Formula, Symmetry, Case, experiment, Theory, Remark, Result
TaPtSe₄, C2/m, at 1 GPa, -, PBE+D3(BJ), -, V/N 21.2 Å^3/atom
PbFCl, P6₃/mmc, under uniaxial strain of -0.5% in the [0001] direction, -, PBE, -, ⟨ε⊥⟩ 0.085 %
HfWN₂, P-6m2, under uniaxial strain of -1.6% in the [0001] direction, -, PBE, -, ⟨ε⊥⟩ 0.444 %
HgZnS₂, Cm, under uniaxial strain of +3% in the [010] direction, -, r2SCAN, -, d_max from Hg to its first coordination shell 2.570 angstrom; ⟨ε⊥⟩ -1.001 %
Al₄TeSe₂S, P3m1, -, -, PBE+D3(BJ), -, bulk modulus B 30 GPa
Mo2STe3, P3m1, -2% biaxial strain in the (0001) plane, -, HSE06, -, calculated Eg (direct) 1.174 eV
YAlO₃, R32, at 4 GPa, YAlO3 (P63/mmc) at ambient pressure: volume = 12.34 Å³/atom (diffraction), MACE-MPA-0 (machine-learned potential), -, V/N 11.5 Å^3/atom
InGaSe₂, P4/mmm, under biaxial strain of +1.5% in the (001) plane, -, PET-OMAD-S (machine-learned potential), -, V/N 22.8 Å^3/atom
GeHfCSn, P3m1, -, -, LAK, -, density of states N(E) averaged over approximately EF ± 0.2 eV 0.446 states/eV per atom
RbAgF₃, Pm-3m, under uniaxial strain of +0.5% in the [111] direction, unstrained RbAgF3 (I4/mcm): volume = 16.94 Å³/atom (diffraction), LDA, -, V/N 15.4 Å^3/atom
LaScAl₂O₆, R32, -, -, SevenNet-l3i5 (machine-learned potential), without LO-TO splitting, highest optical phonon frequency at Γ 729 1/cm
CoSnO₃, R-3, -, -, PBE, not the ground state, formation energy per atom -1.13 eV per atom
Sr₂VTaO₆, I4/m, -, a = 5.604 Å (synchrotron X-ray powder diffraction), PBE+U, -, a 5.613 angstrom; lattice parameter c 8.189 angstrom
Ge₅Si₃, Cm, -, -, r2SCAN, -, minimum distance from Si to its nearest neighbors 2.375 angstrom; d_max from Si to its first coordination shell 2.409 angstrom
TaNi3GeSi3, Pm, +1.5% biaxial strain in the (001) plane, -, revTPSS, -, V/N 13.2 Å^3/atom
InGa₃N₄, Cm, -, -, GFN1-xTB (tight binding), -, Debye temperature derived from elastic moduli 382.5 K
SrPd2Ge2, I4/mmm, on the lattice of SrNi2Ge2, -, PBEsol, -, density of states N(E) averaged over approximately EF ± 0.2 eV 0.600 states/eV per atom
Au₄NBr, P-43m, -, -, PBEsol, -, V/N 22.1 Å^3/atom
BaCaTi₂O₆, P4/mmm, -, -, PBEsol, -, a 3.918 angstrom; lattice parameter c 7.817 angstrom; theoretical density 5.109 g/cm^3; average nearest-neighbor distance ⟨dNN⟩ 2.099 angstrom; minimum distance from Ba to its nearest neighbors 2.770 angstrom; d_max from Ba to its first coordination shell 2.845 angstrom
GaAlB₂P₄, Pmm2, -, -, SevenNet-l3i5 (machine-learned potential), -, formation energy per atom 0.22 eV per atom
WAl₄, Cm, under biaxial strain of -1% in the (010) plane, -, PBE, -, V/N 16.0 Å^3/atom
HfWS₅, I4mm, at 3 GPa, -, PBE, -, V/N 32.9 Å^3/atom
NaBS₂, P2₁/c, "under biaxial strain of +2.25% in the (001) plane, other dimensions fixed", -, PBEsol, -, orientationally averaged effective hole mass (harmonic average) 0.764 m₀; E_strain 3.428 meV atom⁻¹; mean in-plane normal stress in the tension-positive convention 1.190 GPa
TiPt₂S₂Se₄, -, "2D slab, uniaxial strain of +1% parallel to the shortest primitive vector", -, PBEsol, doubtful, valence band maximum below the vacuum level 5.54 eV